DFT results

crystal	symmetry	case	functional	remark	formation energy [eV per atom]	experiment
Co2RhNi2Al5	Amm2	-	r²SCAN	-	-0.71	-
Ag3AuSe2	R32	-	GGA-PBEsol	-	-0.02	Ag3AuSe2 (I4132): formation enthalpy = -77 kJ/mol (at 298 K, by galvanic cell measurements)
TiPt2Cu	P4/mmm	-	HSE	doubtful: it includes the strain energy of another functional's geometry	-0.84	-
TiV3Mo4Pd4	I4mm	-	SevenNet-0 (machine-learned potential)	-	-0.27	-
NbP2	C2/m	-	optB86b-vdW	doubtful: it includes the strain energy of another functional's geometry	-0.76	-
LaBi3	I4/mmm	-	r²SCAN	-	-0.57	-
In3AlP2As2	Cmm2	-	LDA	doubtful: it includes the strain energy of another functional's geometry	-0.28	-
ZrTiN2	P-3m1	-	PET-MAD-S 1.6 (machine-learned potential)	-	-1.94	-
TiHfTaSe6	Cm	-	rVV10	-	-1.01	-
TlZnCl3	C2/m	-	GGA-PBEsol	-	-1.11	-
Mg2Ge	P-62m	-	MS-B86bl	doubtful: it includes the strain energy of another functional's geometry	-0.22	Mg2Ge (Fm-3m): formation enthalpy = -27.53 kcal/mol (298 K)
Hf3TiMo2C4N2	C2	-	r²SCAN	-	-1.00	-
Po4S5O3	P-43m	-	GGA-PBEsol	-	-0.04	-
NaAcPb2S4	I4/mmm	-	GGA-PBEsol	-	-1.21	-
Cr23C6	Fm-3m	-	OFR2	-	-0.08	formation enthalpy = -87.2 kcal/mol (298 K)
ilmenite NiTiO3	R-3	-	GGA-PBEsol	not the ground state	-2.13	formation enthalpy = -1202 kJ/mol (298 K, Kubaschewski's thermochemical tables)
PdV2S2Se4	C2/m	2D sheet, 1 layer	LDA	doubtful: it includes the strain energy of another functional's geometry	-0.61	-
Ni6TiSi2Ge2	Amm2	-	vdW-DF-C09	doubtful: it includes the strain energy of another functional's geometry	-0.49	-
Ba2MgBi2	Ibam	-	LDA	doubtful: it includes the strain energy of another functional's geometry	-0.90	-
Ba2SrCaTi4O12	I4mm	-	r2SCAN+rVV10	-	-3.53	-
BaSrLa2Cu2S6	Amm2	-	WC	doubtful: it includes the strain energy of another functional's geometry	-1.83	-
Rh2PdSi2	P4/mbm	-	HSE	doubtful: it includes the strain energy of another functional's geometry	-0.94	-
LiCr2IO6	R3	-	RPA@r2SCAN	doubtful: it includes the strain energy of another functional's geometry	-1.51	-
sanguite (KCuCl3)	P21/c	-	r²SCAN	not the ground state; doubtful: it includes the strain energy of another functional's geometry	-1.35	formation enthalpy = -1.38 eV/atom (single crystal, 298.15 K)
NiSi	C2/m	-	PET-OMat-S (machine-learned potential)	-	-0.41	NiSi (Pnma): formation enthalpy = -89.6 kJ/mol (298 K)
SrCaIr4In4	Cmmm	-	r²SCAN	-	-0.42	-
Y3Lu3Ru4Ni2	I4/mmm	-	HSE	-	-0.51	-
MgLa2Al	P4/mmm	-	PET-MAD-S 1.6 (machine-learned potential)	doubtful: it relaxed to a cell whose proportions differ from the given one's by over 8%	-0.27	-
GaBAs2	P3m1	-	GGA-PBEsol	-	0.05	-
WMoVSe6	Cm	-	rVV10	-	-0.55	-
La3SO3	R-3	-	r²SCAN	-	-3.39	-
Hg4Se3S	Pm	-	r2SCAN+D3(BJ)	-	-0.21	-